Simulation summary

Q: What does optB88-vdW give for Cd2Hg2SeS2Te (Pm, No. 6) (uniaxially strained by +2% along [010])?
A: The atomic volume is 30.3 Å³/atom.

Task: estimate the Hartree-Fock result for CdZnAl4O8 (R3m, No. 160).
Answer: bulk modulus 212 GPa

Task: estimate the PET-MAD-S 1.6 (machine-learned potential) result for Ca8SeSTe6 (Pmm2, No. 25).
Answer: bulk modulus 33 GPa

Task: estimate the optB86b-vdW result for Zr3Te4 (R-3m, No. 166).
Answer: density of states within about 0.2 eV of the Fermi energy 0.785 states/eV per atom

Task: estimate the SevenNet-l3i5+D3(BJ) (machine-learned potential) result for KRbSrZn2Se4 (Cm, No. 8).
Answer: polycrystalline shear modulus in the Voigt-Reuss-Hill approximation 13.07 GPa, modulus of elasticity (Hill average) 33.38 GPa, Poisson's ratio νH in the Hill approximation 0.277, polycrystalline longitudinal elastic wave velocity vl 3.135 km s⁻¹, vt (polycrystal) 1.742 km s⁻¹ and ΘD (elastic) 189.7 K

Task: estimate the TASK result for gallium mononitride (GaN) ([11-20], [1-100] shear strain component = +2.25%).
Answer: calculated direct gap Eg,dir 2.940 eV
When unstrained GaN (wurtzite, P63mc) is measured, the band gap is 3.4 eV (at Γ).

Task: estimate the DFT-PBEsol result for SrAg2Al (R-3m).
Answer: ΔHf -0.26 eV atom⁻¹

Task: estimate the DFT-PBEsol result for AgGaSe2O8 (C2/m, No. 12) (-1% (001) biaxial strain).
Answer: strain energy Es 1.091 meV atom⁻¹ and average in-plane stress (tensile positive) -1.310 GPa

Q: What does DFT (LDA) give for Li2PbGeSe4 (I-42m)?
A: The electron band mass is 0.31 m_0.

Task: estimate the DFT (LDA) result for CdGa4Sb4Te (R3m, No. 160) (remark: doubtful: it includes the strain energy of another functional's geometry).
Answer: ΔHf -0.14 eV atom⁻¹

Q: What does MACE-MPA-0 (machine-learned potential) give for EuAg2GaGe (I4mm, No. 107)?
A: The lowest ω_opt(Γ) (< 0 if imaginary) is 59.21 1/cm.

Task: estimate the SevenNet-0 (machine-learned potential) result for W7Cu (C2/m, No. 12).
Answer: atomic volume 15.7 Å³/atom

Task: estimate the DFT-PBEsol result for Sr3Al (P4/mmm, No. 123).
Answer: product of resistivity and electron mean free path, averaged over directions 22.47 10⁻¹⁶ Ω m², ρλ figure of merit for basal-plane transport 23.39 10⁻¹⁶ Ω m², c-axis resistivity scaling figure of merit (ρ0λ) 20.82 10⁻¹⁶ Ω m², Poisson's ratio νH in the Hill approximation 0.239, polycrystalline longitudinal elastic wave velocity vl 3.356 km s⁻¹ and vt (polycrystal) 1.965 km s⁻¹

Q: What does HSE06+D3(BJ) give for Zr2SnPtS8 (P3m1, No. 156)?
A: The calculated direct gap Eg,dir is 2.037 eV.

Task: estimate the DFT-PBEsol result for Cs2RuBr2Cl4 (I4/mmm, No. 139).
Answer: atomic volume 30.1 Å³/atom

Task: estimate the LAK result for Ta2CSb (P63/mmc, No. 194).
Answer: density of states within about 0.2 eV of the Fermi energy 0.413 states/eV per atom

Task: estimate the mBEEF result for ZrVCr4 (F-43m, No. 216).
Answer: ΔHf 0.26 eV atom⁻¹

Task: estimate the DFT-PBEsol result for zirconium monotelluride (ZrTe) (P-6m2, No. 187) (remark: without LO-TO splitting).
Answer: top zone-centre optical mode 211 1/cm

Task: estimate the HSE06+D3(BJ) result for beta-divanadium pentoxide (P21/m, No. 11) (remark: without LO-TO splitting).
Answer: top zone-centre optical mode 1160 1/cm
Experimentally, it has a highest zone-centre phonon of 1017 cm⁻¹ (powder, Raman spectroscopy).

Task: estimate the DFT-HSE06 result for NbVW (I4mm) (on the lattice of VCrW).
Answer: density of states within about 0.2 eV of the Fermi energy 0.676 states/eV per atom and Fermi-surface average of vF 6.453 10⁵ m/s

Task: estimate the MS1 result for Fe2NiSi (Imm2, No. 44).
Answer: density of states within about 0.4 eV of the Fermi energy 0.507 states/eV per atom, spin polarization near the Fermi level -22.62 % and highest spin moment of any atom 2.786 μB

Q: What does DFT-PBEsol give for NaCuC2 (P4/mmm)?
A: The C33 is 466.4 GPa, the C44 is 3.14 GPa and the Poisson's ratio νH in the Hill approximation is 0.287.

Q: What does DFT-HSE06 give for CsRb2Na3P2 (R-3m) (on the lattice of CsRb2Na3As2)?
A: The calculated band gap is 0.74 eV.

Task: estimate the DFT-PBEsol result for Ta2Hf2Ru (I4/mmm, No. 139).
Answer: calculated band gap 0.00 eV

Task: estimate the DFT-PBEsol result for CdZnS2 (R3m) (+4.5% shear strain between [0001] and [11-20]).
Answer: lowest ω_opt(Γ) (< 0 if imaginary) 33.24 1/cm

Q: What does PET-MAD-S 1.6 (machine-learned potential) give for InGa2P3 (I-4m2, No. 119)?
A: The lowest ω_opt(Γ) (< 0 if imaginary) is 75.33 1/cm, the Tr(κL)/3 at 300 K is 47.78 W m-1 K-1, the 300 K lattice thermal conductivity (LTC) transverse to the c axis is 54.53 W m-1 K-1 and the average κL at 300 K (isotopically pure) is 49.93 W m-1 K-1.

Task: estimate the DFT-r2SCAN result for CdZnSSe (Pmm2).
Answer: lattice constant a 4.027 Å, b-axis length 4.078 Å, c lattice constant 5.830 Å, D_calc 5.011 g/cm^3 and mean NN distance 2.436 Å

Task: estimate the DFT-PBEsol result for AgSn2 (P63/mmc) (on the lattice of AgIn2).
Answer: density of states within about 0.2 eV of the Fermi energy 0.414 states/eV per atom, Drude plasma energy ħω_p averaged over directions 8.002 eV, intraband plasma frequency ωp (E ∥ ab) 8.152 eV, intraband plasma frequency ωp (E ∥ c) 7.692 eV, product of resistivity and electron mean free path, averaged over directions 9.084 10⁻¹⁶ Ω m² and ρλ figure of merit for basal-plane transport 8.804 10⁻¹⁶ Ω m²

Task: estimate the DFT-PBEsol result for CuAg2C3N3S3 (Cm, No. 8) (+3.6% (001) biaxial strain).
Answer: εs 6.5

Q: What does DFT (LDA) give for NbMo2Se2Te4 (P3m1, No. 156) (pressurized to 4.5 GPa)?
A: The density of states within about 0.2 eV of the Fermi energy is 0.400 states/eV per atom.

Task: estimate the DFT-r2SCAN result for ordered In0.2Ga0.8As (I-4m2, No. 119) (remark: without LO-TO splitting).
Answer: top zone-centre optical mode 274 1/cm

Task: estimate the PET-OMAD-S (machine-learned potential) result for TaWSi2C4 (P3m1) (remark: without LO-TO splitting).
Answer: top zone-centre optical mode 782 1/cm